First-principles data

Calculations on a (0 0 1)-oriented Ni2 Ra1 Zn1 surface [#51] (spin polarization neglected) with DFT-r2SCAN yield a work function of 2.03 eV.

Calculations on B4 Os5 Sc2 [#55] with DFT-r2SCAN yield a net magnetization of 0.00 μ_B/atom.

With DFT-r2SCAN, we obtain for In4 S4 Si1 [#205] a net magnetization of 0.00 μ_B/atom.

Experimentally, TlBiS2 (R-3m) has a band gap of 0.4 eV. With DFT-HSE06, we obtain for thallium bismuth sulfide [#166] a computed bandgap energy of 0.98 eV.

Experiment gives Ca1 Sn1 Sr1 (Pnma) a volume of 35.12 Å³/atom (diffraction). Calculations on Ca1 Sn1 Sr1 [#62] with r²SCAN+rVV10 yield a volume per atom of 34.5 Å³ per atom.

With DFT-r2SCAN, we obtain for Ge1 Ni1 O3 [#148] a net magnetization of 0.00 μ_B/atom.

Calculations on a neutral In-site vacancy (V_In) in Gd3 In1 Si1 [#65] with DFT-r2SCAN yield a net magnetic moment of the vacancy supercell relative to the pristine supercell of 0.76 μB.

With r²SCAN+rVV10, we obtain for Ca3 Pd1 Pt8 [#160] a net magnetization of 0.00 μ_B/atom.

Calculations on a (0 1 1)-oriented Al3 Pu2 Si4 surface [#64] with DFT-r2SCAN yield a work function of 4.13 eV.

With DFT-r2SCAN, we obtain for B1 Ga8 N24 Zr32 [#187] (spin polarization neglected) a volumetric mass density of 7.07 g/cc, a cohesive energy (E_coh) of 6.59 eV/atom and an electronic density of states at the Fermi level N(E_F) of 0.316 per eV per atom.

Calculations on Bi3InTe6 [R3m] with DFT-HSE06 yield a computed bandgap energy of 0.35 eV.

Calculations on CsSrCl3 [Pnma] with r²SCAN+rVV10 yield a volume per atom of 34.7 Å³ per atom.

Calculations on Cu1 Mg3 Sc4 [#229] with DFT-r2SCAN yield a ΔH_f of -0.03 eV/atom.

Calculations on Sr7Cu8MgO16 [I-4m2] with r²SCAN+U yield a ΔH_f of -1.92 eV/atom.

With DFT-r2SCAN, we obtain for In1 O1 Ti3 [#63] a ΔH_f of -1.28 eV/atom.

With r²SCAN+rVV10, we obtain for InSi2Sb [I-42d] a bulk modulus K of 61 GPa.

With r²SCAN+rVV10, against HSE06's band edges, we obtain for Bi at the Mg position (Bi_Mg) in zincblende magnesium selenide an E_C − E_D of 1.15 eV, an acceptor level above the VBM of 3.16 eV and an energy separation between the deepest defect level and the nearest band edge of 1.15 eV.

With DFT-r2SCAN, we obtain for Ni1 Sc2 Si1 [#11] a net magnetization of 0.00 μ_B/atom.

Calculations on Bi16 Mo1 O56 Ti15 [#2] with DFT-r2SCAN yield a volumetric mass density of 7.44 g/cc, an energy above the convex hull of competing phases of 46 meV/atom and a cohesive energy (E_coh) of 5.43 eV/atom.

Calculations on Cd6 Sn3 Sr2 [#189] with r²SCAN+rVV10 yield an elongation of the equilibrium crystal shape of 1.08, an equilibrium crystal shape (ECS) flatness of 1, an area fraction of the dominant facet family in the Wulff shape of 53 %, an area-weighted mean surface energy from the Wulff construction of 0.747 J/m^2, a formation energy of a 5-nanometer particle of -0.200 eV/atom and an equilibrium crystal shape (ECS) sphericity Ψ of 0.95.

Calculations on ZnMn3Te4 [P-43m] with r²SCAN+rVV10 yield a highest magnetic moment on any atom of 4.37 μB, a magnetization of 0.00 T and a min(E_non-FM) − E_FM of -87 meV per magnetic atom.

With rev-vdW-DF2, we obtain for F48 S7 Te1 [#229] a volumetric mass density of 2.49 g/cc and an energy above the convex hull of competing phases of 10 meV/atom.

With DFT-r2SCAN, we obtain for Ca12(SeO)(O2)5F12 [P1] a volumetric mass density of 3.24 g/cc, an energy above the convex hull of competing phases of 198 meV/atom and a cohesive energy (E_coh) of 5.05 eV/atom.

Calculations on Bi1 Ca2 [#139] with DFT-r2SCAN yield a net magnetization of 0.00 μ_B/atom.